{"formula": "Sr2SiCN4", "sg": "C2/m", "case": "-2.4% biaxial strain in the (001) plane, other dimensions held", "xc": "HSE06@PBE", "calculated lowest direct bandgap [eV]": 2.937}
{"formula": "rhombohedral Li2CaPbCl6", "sg": "R3, rhombohedral", "case": "uniaxial [0001] strain of -3%", "xc": "LDA", "calculated lowest direct bandgap [eV]": 3.906}
{"formula": "monoclinic C6NH6Br3", "sg": "P2_1/m, monoclinic", "case": "-3% equibiaxial strain in (001)", "xc": "r2SCAN+D3(BJ)", "calculated lowest direct bandgap [eV]": 3.724}
{"formula": "tetragonal ordered Sr0.5Ca0.5F2", "sg": "P4/mmm, tetragonal", "xc": "TASK", "calculated lowest direct bandgap [eV]": 10.26}
{"formula": "monoclinic ordered Pb2Bi2Se2.5Te2.5", "sg": "Pm, monoclinic", "case": "+2.4% equibiaxial strain in (001)", "xc": "r2SCAN", "calculated lowest direct bandgap [eV]": 0.699}
{"formula": "monoclinic PbRuO3", "sg": "P2_1/m, monoclinic", "case": "at 2 gigapascals", "xc": "r2SCANh", "calculated lowest direct bandgap [eV]": 1.162}
{"formula": "monoclinic YSc2Ga3N6", "sg": "Cm, monoclinic", "case": "in the unit cell of YSc2In3N6", "xc": "r2SCAN", "remark": "doubtful: a control may not isolate what it is meant to, or may not be quite as described", "calculated lowest direct bandgap [eV]": 1.464}
{"formula": "GeTiO3", "sg": "I4/m", "xc": "r2SCAN", "calculated lowest direct bandgap [eV]": 1.943}
{"formula": "triclinic C2H6N10O2", "sg": "P-1, triclinic", "case": "-1% equibiaxial strain in (001)", "xc": "optB86b-vdW", "calculated lowest direct bandgap [eV]": 3.421}
{"formula": "orthorhombic tantalum(V) nitride", "case": "+3% [001] uniaxial strain, lateral dimensions fixed", "xc": "PBEsol", "calculated lowest direct bandgap [eV]": 1.395}
{"formula": "C20H12N4S4", "sg": "C2/c", "xc": "PBEsol+D3(BJ)", "calculated lowest direct bandgap [eV]": 1.236}
{"formula": "triclinic C12H12F12", "sg": "P-1, triclinic", "xc": "DSH", "calculated lowest direct bandgap [eV]": 11.18}
{"formula": "C5FeO5", "sg": "C2/c", "case": "at 6 GPa", "xc": "DD-r2SCANH", "calculated lowest direct bandgap [eV]": 6.114}
{"formula": "B3 magnesium selenide", "case": "+1.5% equibiaxial strain in (001)", "observed": "unstrained MgSe (zinc blende, F-43m): band gap = 4.05 eV (300 K)", "xc": "HSE06", "calculated lowest direct bandgap [eV]": 3.531, "50th-percentile optical transition energy [eV]": 7.327, "strain energy E_s [meV per atom]": 1.624, "direction-averaged in-plane stress σ_ip (positive for tension) [GPa]": 0.671}
{"formula": "Cu2ZnSnS4", "sg": "P-42m", "xc": "r2SCAN", "calculated lowest direct bandgap [eV]": 0.303}
{"formula": "K2PbCd2Te4", "sg": "C2/m", "xc": "r2SCANh", "calculated lowest direct bandgap [eV]": 2.173}
{"formula": "cubic Mg2RuH6", "sg": "Fm-3m, cubic", "case": "uniaxial [111] strain of +2%", "xc": "r2SCAN", "calculated lowest direct bandgap [eV]": 3.478}
{"formula": "trigonal Tl3ClBr2", "sg": "P-3m1, trigonal", "xc": "HSE06", "calculated lowest direct bandgap [eV]": 3.066, "isotropic shear modulus μ (Hill approximation) [GPa]": 6.58, "VRH-averaged elastic modulus E [GPa]": 17.50, "elastic stiffness constant C11 [GPa]": 25.52, "elastic stiffness constant C12 [GPa]": 11.34, "elastic stiffness constant C13 [GPa]": 14.54}
{"formula": "trigonal Pb3Cl2Br4", "sg": "P-3m1, trigonal", "xc": "HSE06", "calculated lowest direct bandgap [eV]": 3.590, "50th-percentile optical transition energy [eV]": 6.513}
{"formula": "tetragonal Cd3WN4", "sg": "I-42m, tetragonal", "xc": "HSE12s", "calculated lowest direct bandgap [eV]": 2.998}
{"formula": "Li2CdSiS3Te", "sg": "Cm", "xc": "B3LYP", "calculated lowest direct bandgap [eV]": 3.259}
{"formula": "hexagonal RbAlAsH", "sg": "P6_3mc, hexagonal", "xc": "DD-r2SCANH", "calculated lowest direct bandgap [eV]": 3.412}
{"formula": "Mg14Si5O24", "sg": "Pbam", "case": "+2% biaxial strain in the (001) plane, other dimensions held", "xc": "r2SCAN-L", "calculated lowest direct bandgap [eV]": 5.035}
{"formula": "monoclinic TlCuCdS2", "sg": "P2/c, monoclinic", "xc": "HSE06", "calculated lowest direct bandgap [eV]": 2.551}
{"formula": "SnGe4Se3Te2", "sg": "I4mm", "xc": "r2SCAN", "calculated lowest direct bandgap [eV]": 0.513}
{"formula": "monoclinic Rb2PbI4", "sg": "C2/m, monoclinic", "xc": "HSE06", "calculated lowest direct bandgap [eV]": 3.348}
{"formula": "Rb2SrSn2S4", "sg": "C2/m", "case": "+2% biaxial strain in the (001) plane, other dimensions held", "xc": "GW (G0W0 from HSE06)", "calculated lowest direct bandgap [eV]": 2.102}
{"formula": "wurtzite InN", "sg": "P63mc", "observed": "band gap = 0.7 eV (wurtzite, 298 K, approximate)", "xc": "HSE06", "calculated lowest direct bandgap [eV]": 0.705}
{"formula": "orthorhombic C8H6Cl2N2", "sg": "Pca2_1, orthorhombic", "observed": "optical gap = 3.8 eV (single crystal, along b, 294 K, polarized transmittance)", "xc": "DD-r2SCANH", "calculated lowest direct bandgap [eV]": 5.535}
{"formula": "stannite-type Cu2CdGeTe4", "case": "uniaxial [001] strain of +1%", "xc": "HSE06", "calculated lowest direct bandgap [eV]": 0.673}
{"formula": "rhombohedral HfZr2S3Se3", "sg": "R3, rhombohedral", "case": "uniaxial [11-20] strain of -0.5%", "xc": "HSE06+D3(BJ)", "calculated lowest direct bandgap [eV]": 2.072}
{"formula": "monoclinic BaClI", "sg": "C2/m, monoclinic", "xc": "DD-PBE0", "calculated lowest direct bandgap [eV]": 6.726}